DFT results

We ran DFT-r2SCAN on tetragonal V2BiYO8 (I-4m2, No. 119) and found that its atomic volume is 13.8 Å³/atom. When NaIn7Sb7 (P3m1) is calculated with r2SCAN+rVV10, the atomic volume is 34.0 Å³/atom. We ran r2SCAN+U on Ti4W6O25 (I-4) and found that its atomic volume is 12.8 Å³/atom. We ran r2SCAN+rVV10 on MgIn4As4Te (P-3m1) and found that its atomic volume is 29.0 Å³/atom. When cubic BeNi2Co2Si3 (Pn-3m, No. 224) is calculated with DFT-r2SCAN, the atomic volume is 10.2 Å³/atom. When monoclinic Nb4Tl2O11 (C2, No. 5) is calculated with r2SCAN+rVV10, the atomic volume is 15.2 Å³/atom. We ran PBE0 on tetragonal BaLi2GeS4 (I-42m, No. 121) and found that its atomic volume is 22.5 Å³/atom. When orthorhombic Nb14LiO15 (Pmmm, No. 47) is calculated with DFT-r2SCAN, the atomic volume is 12.4 Å³/atom. When tetragonal SnZrTe (P4/nmm, No. 129) is calculated with DFT-r2SCAN, the atomic volume is 24.6 Å³/atom. When tetragonal Zn2H2O (I-4m2, No. 119) is calculated with DFT-r2SCAN, the atomic volume is 11.3 Å³/atom. When orthorhombic NiHfGe (Pnma, No. 62) is calculated with r2SCAN+rVV10, the atomic volume is 14.9 Å³/atom. Experimentally, K2Si4O9 (P63/m) has a volume of 12.00 Å³/atom (diffraction). When K2Si4O9 (I-4) is calculated with DFT-r2SCAN, the atomic volume is 17.4 Å³/atom.